{"formula": "LiNbO3", "sg": "R-3c", "measured": "LiNbO3 (R3c): volume = 10.62 Å³/atom (293 K, diffraction)", "xc": "GGA-PBE", "volume per atom [Å^3/atom]": 12.0}
{"formula": "NiAc2TcO6", "sg": "P21/c", "xc": "r2SCAN+U", "net magnetic moment μ [μ_B/atom]": 0.00}